Formula	Symmetry	Case	experiment	Method	Remark	Result
Fe4LaBaO7	P63mc, no. 186	-	-	PBE+U	-	cell volume per atom 15.8 A^3/atom
HfCa2TeO6	C2/m, no. 12	-	-	PBEsol	doubtful: it includes the strain energy of another functional's geometry	formation enthalpy -2.61 eV/atom
matlockite-type CaFCl	-	(100) in-plane biaxial strain of +1.2%	unstrained CaFCl (P4/nmm): volume = 17.23 Å³/atom (diffraction)	PET-MAD-S 1.6 (machine-learned potential)	-	cell volume per atom 17.4 A^3/atom
Ti2NiCoCa6O12	R32, no. 155	-	-	rigid-ion Morse (force field)	-	cell volume per atom 12.2 A^3/atom